Calculated properties

Compound, Symmetry, Case, Theory, Remark, Result, expt.
PuSi, #62, -, HSE06, -, magnetization M 2.94 Bohr magnetons per atom, saturation moment per atom 0.165 μB (saturation magnetisation)
GaLuH4F2, #139, -, HSE06, doubtful: it includes the strain energy of another functional's geometry, ΔHf -1.19 eV atom⁻¹, -
Zr2N2Te, #71, -, AM05, -, calculated Eg (direct) 0.404 eV, -
PbPd7P2, #139, -2.4% biaxial strain in the (001) plane, WC, doubtful, density of states N(E) averaged over approximately EF ± 0.2 eV 0.410 states/eV per atom, -
Al4Cu2Ni, #65, -, r²SCAN, -, volume per atom 13.7 A^3/atom, -
BiSrK, #129, -, GGA-PBEsol, -, bulk modulus 15 GPa, -
MoNb, #65, -, WC, -, calculated E_gap 0.00 eV, -
C6H8N2O2, #14, -, r²SCAN+D3(BJ), -, softest optical mode frequency at q = 0 (negative if unstable) 47.73 cm⁻¹, -
Ni5Mn, #65, -, LDA, -, magnetization M 0.88 Bohr magnetons per atom, -
WCo, #221, -, r²SCAN, not the ground state; doubtful, ΔHf 0.24 eV atom⁻¹, -
Zn4Hg2S3Se3, #156, -, PBEsol+D3(BJ), -, me* 0.07 m0, -
Nb2LaKO6, #121, -, LDA, -, ΔHf -3.15 eV atom⁻¹, -
LuYO4, Cm, -, MACE-MPA-0 (machine-learned potential), -, volume per atom 12.7 A^3/atom, -
Ga3AlN3P, R3m, -1% biaxial strain in the (0001) plane, B3PW91, -, calculated E_gap 1.27 eV, -
Bi2FeCaO6, #146, -, LAK, doubtful: it includes the strain energy of another functional's geometry, ΔHf -1.68 eV atom⁻¹, -
C4H4I2CdN2, C2/c, -, rVV10, -, softest optical mode frequency at q = 0 (negative if unstable) 23.40 cm⁻¹, -
Mg2HfZrN4, P2/m, -, rev-vdW-DF2, -, volume per atom 11.5 A^3/atom, -
FeCuBa2O3S, #129, on the lattice of Sr2CuFeO3S, HSE06, -, largest local spin magnetic moment μ_spin 4.121 μB, -
In2Co4Y2La, #12, -, SevenNet-l3i5 (machine-learned potential), -, bulk modulus 79 GPa, -
Al9V2Sr, #191, -, PBEsol+DMFT, -, calculated E_gap 0.00 eV, -
NiCo2W, #123, -, BEEF-vdW, -, volume per atom 11.8 A^3/atom, -
NbTi5, #38, -1% uniaxial strain along [001], GGA-PBEsol, -, volume per atom 16.7 A^3/atom, -
Ni5Ir, #189, at 8 GPa, HSEsol, -, density of states N(E) averaged over approximately EF ± 0.2 eV 0.358 states/eV per atom; spin polarisation of the electronic states near the Fermi level -39.11 %; largest local spin magnetic moment μ_spin 0.904 μB, -
IrZr6Sb2, #189, +2.4% biaxial strain in the (0001) plane, vdW-DF-cx, -, calculated E_gap 0.00 eV, -